First-principles data

the lead gold oxide PbAu3O6 (space group C2/m) was studied in DFT-r2SCAN, where its magnetization M equals 0.00 μB per atom.
The 197Au Mössbauer spectrum of AuGeSe3 (space group C2/m) was studied in r2SCAN+rVV10, where its quadrupolar splitting for Au equals 2.86 mm/s, its Vzz(Au) equals 26.7 ×10²¹ V/m² and its asymmetry parameter η of the Au EFG tensor equals 0.21.
Within DFT-r2SCAN, intermetallic PdPt2Al2 (space group P4/mbm) is found to have a Vzz(Pt) of -7.16 ×10²¹ V/m² and an asymmetry parameter η of the Pt EFG tensor of 0.55.
Mg on Y's site in fergusonite YNbO4 (space group C2/c) was studied in r2SCAN with HSE06 band edges, where its charge-state transition level (3+/2+) referenced to the VBM equals 0.01 eV and its charge-state transition level (3+/2+) under the CBM equals 5.23 eV.
The 189Os Mössbauer spectrum of thallium copper osmium oxide TlCuOsO5 (space group C2/c) was studied in DFT-r2SCAN, where its osmium nuclear quadrupole coupling e²Qq equals 19.28 mm/s, its Vzz(Os) equals 27.1 ×10²¹ V/m² and its asymmetry parameter η of the Os EFG tensor equals 0.33.
the rubidium silver iridium fluoride RbAgIrF6 (space group C2) was studied in DFT-r2SCAN, where its magnitude of the Ir spin magnetic moment with spin-orbit coupling equals 0.03 μB and its net spin magnetic moment including spin–orbit interaction equals 0.05 μB per formula unit.
alpha-quartz-type GaAsO4 (space group P3121) was studied in DFT-r2SCAN, where its vibrational contribution to the entropy at 50 K equals 10.8 J/(mol K).
KCd(NO2)3 (space group R3) was studied in DFT-r2SCAN, where its hole Fröhlich parameter αh equals 9.80.
Within r2SCAN+U, the barium iron indium oxide Ba2FeInO5 (space group Cmc21) is found to have an rms vibrational amplitude of In in the a direction at 298 K of 0.070 angstrom, a r.m.s. amplitude of vibration of indium parallel to the b axis at 298 K of 0.082 angstrom, an rms displacement of In along c at 298 K of 0.083 angstrom, an rms vibrational amplitude of O in the a direction at 298 K of 0.089 angstrom, a r.m.s. amplitude of vibration of oxygen parallel to the b axis at 298 K of 0.100 angstrom and an rms displacement of O along c at 298 K of 0.097 angstrom.
Within r2SCAN with spin–orbit coupling, holes in SnAs4Se7 (space group P-3m1) (remark: The undoped crystal's own electrons and holes change the coefficient by 10 μV/K or more up to 10¹⁸ per cm³ at 300 K, up to 10¹⁹ at 600 K and up to 10²⁰ at 900 K, and the second set's often at heavier doping and lower temperature too. Those values, of which some even have their sign reversed, hang on the gap, and on giving electrons and holes the same relaxation time. r2SCAN usually makes a gap too narrow. HSE06 gives these bands a gap of 0.42 eV) is found to have a S at carrier concentration 1e+21 cm⁻³ and T = 300 K of 45 uV/K.
HfZrCo2Ir2Zn2 (space group P-4m2) was studied in DFT-r2SCAN, where its asymmetry parameter η of the Hf EFG tensor equals 0.09.
The point defect Va_W in Tb3WO6(BO3) (space group P63) was studied in DD-RSH-CAM (remark: further charges may be stable; 4f levels left out), where its charge-state transition level (1+/2-) referenced to the VBM equals 2.83 eV and its charge-state transition level (1+/2-) under the CBM equals 3.35 eV.
Within r2SCAN with spin–orbit coupling, intermetallic MgHf5Co6 (space group Immm) is found to have an orbital moment μL of Mg for spins parallel to the c axis of -0.002 μB and a μ_orb of Mg (spins ∥ b) of -0.002 μB.
The 197Au Mössbauer spectrum of intermetallic Y2RhAu (space group Amm2) was studied in DFT-r2SCAN, where its quadrupolar splitting for Au equals -2.07 mm/s, its Vzz(Au) equals -18.3 ×10²¹ V/m² and its asymmetry parameter η of the Au EFG tensor equals 0.65.
the bismuth manganese titanium oxide Bi2MnTiO6 (space group R3) was studied in r2SCAN+U, where its Bi RMS displacement per axis at 0 K equals 0.033 angstrom, its Mn RMS displacement per axis at 0 K equals 0.044 angstrom, its Ti RMS displacement per axis at 0 K equals 0.040 angstrom and its O RMS displacement per axis at 0 K equals 0.060 angstrom.
Ni on Be's site in BaBe2Si2O7 (space group Pmn21) (in the growth that favours it most) was studied in r2SCAN with HSE06 band edges, where its defect formation energy at the valence band maximum (q = +2) equals -1.30 eV and its defect formation energy at the valence band maximum (q = +1) equals -1.18 eV.
The 197Au Mössbauer spectrum of barium gold phosphide BaAuP (space group Cmcm) was studied in r2SCAN+rVV10, where its quadrupolar splitting for Au equals -6.17 mm/s, its Vzz(Au) equals -57.9 ×10²¹ V/m² and its asymmetry parameter η of the Au EFG tensor equals 0.18.
marcasite-type FeSe2 was studied in HSE06 with spin–orbit coupling, where its intrinsic a-axis conductivity per unit relaxation time (σa/τ) at T = 900 K equals 0.00039 ×10¹⁸ per Ω m s, its undoped conductivity σ along lattice vector b divided by scattering time τ at 900 K equals 0.00033 ×10¹⁸ per Ω m s and its undoped electrical conductivity over relaxation time along the c axis at 900 K equals 0.00062 ×10¹⁸ per Ω m s.
intermetallic NiIr2Pt (space group P4mm) was studied in DFT-r2SCAN, where its Néel temperature equals 126 K, its magnetic transition temperature from mean-field theory (MFT) equals 139 K, its Curie–Weiss θ equals 107 K and its magnon band width equals 175 meV.
Within DFT-r2SCAN, intermetallic PtZn5 (space group C2/m) is found to have a Vzz(Pt) of 2.17 ×10²¹ V/m² and an asymmetry parameter η of the Pt EFG tensor of 0.62.
Holes in CaScO(AsO4) (space group C2/c) was studied in HSE06 with spin–orbit coupling, where its S at carrier concentration 1e+18 cm⁻³ and T = 900 K equals 826 uV/K, its S at carrier concentration 1e+19 cm⁻³ and T = 900 K equals 627 uV/K, its S at carrier concentration 1e+20 cm⁻³ and T = 900 K equals 429 uV/K and its S at carrier concentration 1e+21 cm⁻³ and T = 900 K equals 230 uV/K.
Within DFT-HSE06, the point defect Ca_Hf in HfO2 glass (site average) (remark: this method failed its lab check; a learned potential made the glass) is found to have a charge-state transition level (0/1-) referenced to the VBM of 2.21 eV, a charge-state transition level (0/1-) under the CBM of 3.44 eV, a charge-state transition level (1-/2-) referenced to the VBM of 1.12 eV, a charge-state transition level (1-/2-) under the CBM of 4.53 eV, a charge-state transition level (0/2-) referenced to the VBM of 1.67 eV and a charge-state transition level (0/2-) under the CBM of 3.99 eV.
Within r2SCAN with HSE06 band edges, LaGe on InGaP2(001) (remark: this method failed its lab check) is found to have a Schottky barrier to the conduction band of 0.08 eV.
YSc2PtAu2In3 (space group Amm2) was studied in DFT-r2SCAN, where its Vzz(Pt) equals 19.1 ×10²¹ V/m², its asymmetry parameter η of the Pt EFG tensor equals 0.01, its Vzz(Au) equals 27.1 ×10²¹ V/m², its asymmetry parameter η of the Au EFG tensor equals 0.15, its modulus of the gold nuclear quadrupole coupling e²Qq/h equals 358 MHz and its highest NQR transition frequency for Au equals 180 MHz.
CaPtInSn (space group Cmc21) was studied in DFT-r2SCAN, where its Vzz(Pt) equals -7.95 ×10²¹ V/m² and its asymmetry parameter η of the Pt EFG tensor equals 0.69.
FeCoNi3 (space group Cmcm) was studied in r2SCAN with spin–orbit coupling, where its MCA constant equals 0.13 MJ/m³, its magnetocrystalline energy equals 0.0091 meV per magnetic atom, its magnetocrystalline anisotropy field μ₀H_A equals 0.23 T, its magnetic hardness parameter κ equals 0.28 and its theoretical (BH)_max equals 229 kJ/m³.
ordered In0.25Ga0.75N (space group P3m1) was studied in HSE06 with spin–orbit coupling, where its thermopower S (undoped, T = 900 K) equals -797 uV/K.
Within G0W0@r2SCAN, chalcopyrite CuGaTe2 (structure relaxed with r2SCAN+rVV10) is found to have a calculated direct band gap of 1.41 eV. Measurements on it find a band gap of 1.24 eV (at about 300 K).
Within HSE06 with spin–orbit coupling, holes in barium tin sulfide BaSn2S3 (space group P21/m) is found to have a S at carrier concentration 1e+21 cm⁻³ and T = 600 K of 31 uV/K.
the gold protactinium iodide AuPaI6 (space group P-1) was studied in r2SCAN+rVV10, where its Vzz(Au) equals -32.9 ×10²¹ V/m², its asymmetry parameter η of the Au EFG tensor equals 0.23, its modulus of the gold nuclear quadrupole coupling e²Qq/h equals 435 MHz and its highest NQR transition frequency for Au equals 219 MHz.
Within DFT-r2SCAN, the potassium cobalt oxide K3CoO2 (space group Pnma) is found to have an average volume of potassium atoms by Bader partitioning of 21.3 Å^3, an average volume of cobalt atoms by Bader partitioning of 28.3 Å^3 and an average volume of oxygen atoms by Bader partitioning of 18.0 Å^3.
Electrons in Bi4Te3Se3 (space group R3m) was studied in HSE06 with spin–orbit coupling, where its S at carrier concentration 1e+18 cm⁻³ and T = 600 K equals -10 uV/K.